Calculated properties

* N$_3$Ta$_4$ (I4/mmm, no. 139): DFT (r2SCAN) (remark: without LO-TO splitting) highest zone-center phonon frequency 641 cm⁻¹
* Ag$_3$Se$_4$V (P$\bar{4}$3m, no. 215): DFT (PBEsol) (remark: without LO-TO splitting) highest zone-center phonon frequency 304 cm⁻¹
* Pb$_6$SSe$_3$Te$_2$ (C2/m, no. 12): PET-OMAD-S (machine-learned potential) (remark: without LO-TO splitting) highest zone-center phonon frequency 155 cm⁻¹
* Mg$_2$Pd$_3$Sc (P4/mmm, no. 123): hybrid DFT (HSE06) (remark: without LO-TO splitting) highest zone-center phonon frequency 313 cm⁻¹
* CdI2-type silicon disulfide, +1.5% strain applied along the [11$\bar{2}$0] axis: rev-vdW-DF2 (remark: without LO-TO splitting) highest zone-center phonon frequency 552 cm⁻¹ [experiment: unstrained SiS2 (bulk chain structure of edge-sharing tetrahedra, Ibam): highest zone-centre phonon = 630 cm⁻¹ (Raman)]
* Al$_2$CdTe$_4$ (I422, no. 97): PET-OMAD-S (machine-learned potential) (remark: without LO-TO splitting) highest zone-center phonon frequency 328 cm⁻¹
* Cd$_3$MgS$_2$Se$_2$ (R$\bar{3}$m, no. 166): PET-OMAD-S (machine-learned potential) (remark: without LO-TO splitting) highest zone-center phonon frequency 284 cm⁻¹
* AgZn$_2$ (P$\bar{3}$m1, no. 164), with the lattice vectors of PtZn$_2$: hybrid DFT (HSE06) (remark: without LO-TO splitting) highest zone-center phonon frequency 213 cm⁻¹
* SSiY$_2$ (P4/mmm, no. 123), with the lattice vectors of Y$_2$SiSe: hybrid DFT (HSE06) (remark: without LO-TO splitting) highest zone-center phonon frequency 287 cm⁻¹
* Ge$_7$Si$_4$Sn (P1, no. 1), under biaxial strain of +1.6% in the (001) plane, other dimensions fixed: DFT (r2SCAN) (remark: without LO-TO splitting) highest zone-center phonon frequency 450 cm⁻¹
* Fe$_5$Ga$_2$Ni (I4/mmm, no. 139), under biaxial strain of -3% in the (100) plane, other dimensions fixed: CHGNet 0.3.0 (machine-learned potential) (remark: without LO-TO splitting) highest zone-center phonon frequency 247 cm⁻¹
* Hf$_3$NiRu$_2$ (P4/mmm, no. 123): DFT (r2SCAN) (remark: without LO-TO splitting) highest zone-center phonon frequency 201 cm⁻¹